Q: What does PET-OMat-S (machine-learned potential) give for HfSn3S7Se (R3m)?
A: The shear modulus (Hill average) is 23.05 GPa, the Young's modulus (Hill average) is 57.09 GPa, the elastic constant C11 is 69.94 GPa, the elastic constant C12 is 19.91 GPa, the elastic constant C13 is 17.14 GPa and the elastic constant C33 is 79.57 GPa.

Q: What does r²SCAN give for tetrapalladium sulfide (P$\bar{4}$2$_{1}$c)?
A: The energy of formation is -0.23 eV per atom.
As measured, it has a formation enthalpy of -68 kJ/mol (298 K, thermochemical tables).

Task: estimate the BEEF-vdW result for YHf$_{2}$Rh$_{3}$ (P4/mmm).
Answer: volume 18.6 Å³ per atom

Task: estimate the GGA-PBEsol result for Sc$_{2}$CoPd (P4/mmm).
Answer: volume 16.0 Å³ per atom

Task: estimate the GGA-PBEsol result for PbCr$_{2}$O$_{6}$ (P$\bar{3}$1m).
Answer: elastic constant C13 49.31 GPa, elastic constant C33 87.40 GPa, elastic constant C44 44.17 GPa, largest spin moment on one atom 1.080 μB, Poisson's ratio (Hill average) 0.287 and longitudinal speed of sound in a polycrystal 4.997 km/s

Task: estimate the DFT-LDA result for Li$_{5}$InO$_{4}$ (P2/m) (remark: doubtful).
Answer: hole mass (harmonic mean over directions) 1.753 m_e

Q: What does vdW-DF3-opt1 give for indium orthotantalate (P2$_{1}$/c)?
A: The volume is 12.1 Å³ per atom.
In experiments on InTaO4 (P2/c), the volume is 11.98 Å³/atom (diffraction).

Task: estimate the GW (G0W0 from PBE) result for H$_{4}$PbNCl$_{3}$ (R3) (under 8 GPa).
Answer: calculated smallest direct gap 3.670 eV

Task: estimate the r²SCAN result for ordered AlAs$_{0.25}$Sb$_{0.75}$ (R3m).
Answer: density 4.096 g/cm³, mean distance to the nearest neighbour 2.591 Å, lattice constant a 4.281 Å, lattice constant c 41.99 Å and mean distance from the Al site to its 4 nearest neighbours 2.624 Å

Q: What does HSE give for Zn6SeSTe4 (I222)?
A: The lattice constant a is 4.256 Å, the lattice constant b is 7.111 Å, the lattice constant c is 18.88 Å, the density is 5.891 g/cm³, the mean distance to the nearest neighbour is 2.564 Å and the shortest distance from S to its first shell of neighbours is 2.454 Å.

Q: What does GGA-PBEsol give for SrNiRuGe$_{2}$ (I$\bar{4}$m2) ((001) plane strained biaxially by +3%) (remark: without LO-TO splitting)?
A: The top optical phonon is 268 cm⁻¹.

Q: What does r²SCAN give for GaAl$_{5}$P$_{6}$ (Pmm2)?
A: The volume is 20.5 Å³ per atom.

Q: What does vdW-DF2 give for YSn$_{2}$N$_{3}$ (P$\bar{3}$m1)?
A: The shear modulus (Hill average) is 24.72 GPa, the Young's modulus (Hill average) is 69.00 GPa, the elastic constant C11 is 190.2 GPa, the elastic constant C12 is 81.58 GPa, the elastic constant C13 is 59.94 GPa and the elastic constant C33 is 209.2 GPa.

Q: What does r2SCAN+rVV10 give for Zr$_{2}$RhNiCu$_{2}$Al$_{2}$ (P$\bar{4}$m2)?
A: The volume is 14.8 Å³ per atom.

Q: What does PET-OMat-S (machine-learned potential) give for InNi2Sn (P4/mmm)?
A: The elastic constant C44 is 28.52 GPa, the Poisson's ratio (Hill average) is 0.399, the longitudinal speed of sound in a polycrystal is 3.973 km/s, the transverse speed of sound in a polycrystal is 1.631 km/s and the elastic Debye temperature is 219.0 K.

Task: estimate the r²SCAN result for ordered InPSTe$_{1.5}$Se$_{1.5}$ (P1).
Answer: hole mass (harmonic mean over directions) 0.683 m_e, highest zone-centre vibration of the computed cell 527.0 cm⁻¹ and energy of mixing from InPSSe3 and InPSTe3 in the P1 structure 8.513 meV/atom